First-principles data

crystal; space group; case; expt.; functional; remark; result
β-GaN; -; +1.6% uniaxial strain along [110]; unstrained GaN (zincblende, wurtzite): hole mass 0.6 m_e (300 K); DFT (PBEsol); -; "harmonic mean of the directional hole effective masses 0.377 m_e; E(ε) − E(0) 2.449 meV per atom; σ (uniaxial, tension positive) 4.277 GPa"
Sc6WO12; R-3; at 1.5 GPa; -; AK13; -; harmonic mean of the directional hole effective masses 1.368 m_e
Sc2Ag5; I4/mmm; -; -; AM05; -; density of states N(E) averaged over approximately EF ± 0.2 eV 1.009 states/eV per atom
wurtzite GaP; -; +3% shear strain between [1-100] and [0001]; unstrained GaP (zincblende, F-43m): hole mass 0.5 m_e (300 K); DFT (PBEsol); -; "harmonic mean of the directional hole effective masses 0.271 m_e; E(ε) − E(0) 2.401 meV per atom; shear stress τ 1.280 GPa"
ScFeSb; P6_3mc; -; -; DFT (r2SCAN); -; "density of states N(E) averaged over approximately EF ± 0.2 eV 0.534 states/eV per atom; spin polarization near the Fermi level -80.25 %; largest local magnetic moment (spin contribution) 2.252 Bohr magnetons"
Ni5PtSi3; Amm2; -; -; MACE-MPA-0 (machine-learned potential); -; "modulus of rigidity (Hill average) 49.04 GPa; Young's modulus E in the Hill approximation 135.1 GPa; Poisson's ratio (Voigt–Reuss–Hill average) 0.377; polycrystalline longitudinal elastic wave velocity vl 5.308 km/s; transverse wave speed cT in a polycrystalline solid 2.357 km/s; Debye temperature ΘD from the average sound velocity 346.1 K"
Zr2IrNiGe4; Pm; -1.5% uniaxial strain along [001]; -; DFT (r2SCAN); -; V/N 17.3 Å³ per atom
VPd5As; P4/mmm; -; -; DFT (r2SCAN); -; softest optical mode frequency at q = 0 (negative if unstable) 91.53 cm⁻¹
RbLiPbF6; P312; -; -; PET-MAD-S 1.6 (machine-learned potential); -; "modulus of rigidity (Hill average) 12.07 GPa; Young's modulus E in the Hill approximation 31.42 GPa; C11 46.00 GPa; C12 20.71 GPa; C13 16.46 GPa; C33 39.83 GPa"
YAu4Ag2; I4/mmm; +2% biaxial strain in the (001) plane; -; DFT (r2SCAN); -; "unit-cell parameter a 7.255 Å; c lattice constant 5.267 Å; density ρ 13.09 g/cm^3; mean nearest-neighbour (NN) spacing 2.821 Å; shortest Au–X distance (X in the first shell) 2.839 Å; maximum first-shell bond length around gold 3.312 Å"
AlB2-type MgB2; P6/mmm; -; -; WC; -; "density of states N(E) averaged over approximately EF ± 0.2 eV 0.232 states/eV per atom; mean carrier speed at the Fermi energy 8.449 10⁵ m/s"
cinnabar CdTe; P3_121; -; CdTe (F-43m): volume 34.01 Å³/atom (diffraction); Stillinger-Weber (force field); -; V/N 32.1 Å³ per atom
Cs2YScSe4; P-3m1; on the lattice of Cs2YScS4; -; hybrid DFT (HSE06); -; computed VBM–CBM gap 2.27 eV
Ti3Cr2C2N3; R3m; -; -; PBEsol+DMFT; -; computed VBM–CBM gap 0.00 eV
NiCo6Ge; P-6m2; -0.75% biaxial strain in the (0001) plane; -; DFT-LDA; -; "density of states N(E) averaged over approximately EF ± 0.2 eV 1.328 states/eV per atom; spin polarization near the Fermi level -61.40 %; largest local magnetic moment (spin contribution) 1.331 Bohr magnetons"
VHf2TaSi4; Pmmm; -; -; DFT (r2SCAN); -; V/N 15.7 Å³ per atom
MgIr2Sn2; Pmmn; -; -; MS1; doubtful: it includes the strain energy of another functional's geometry; E_form -0.35 eV atom⁻¹
Y2ScInN4; Cmmm; -; -; PET-OMAD-S (machine-learned potential); -; E_form -1.37 eV atom⁻¹
Lu4FeZn3; P4/mmm; on the lattice of Sc4FeZn3; -; PET-OMat-S (machine-learned potential); -; "C44 58.32 GPa; Poisson's ratio (Voigt–Reuss–Hill average) 0.322; polycrystalline longitudinal elastic wave velocity vl 3.952 km/s; transverse wave speed cT in a polycrystalline solid 2.027 km/s; Debye temperature ΘD from the average sound velocity 258.3 K"
V6CrGe; Pm-3; +1.2% uniaxial strain along [001]; -; MACE-MPA-0 (machine-learned potential); -; "E(ε) − E(0) 1.232 meV per atom; σ (uniaxial, tension positive) 2.587 GPa"
Co4AgRu5; P4/mmm; -; -; DFT (r2SCAN); "doubtful; without LO-TO splitting"; highest-frequency Γ mode without LO–TO splitting 252 cm⁻¹
Ti2Ni4InGa; P4/mmm; -; -; DFT (PBEsol); without LO-TO splitting; highest-frequency Γ mode without LO–TO splitting 271 cm⁻¹
YGaSnSi; P4/mmm; on the lattice of YGaSiGe; -; WC; -; density of states N(E) averaged over approximately EF ± 0.2 eV 0.448 states/eV per atom
Ni2CuIn4; R-3m; -; -; MACE-MPA-0 (machine-learned potential); -; bulk modulus B0 70 GPa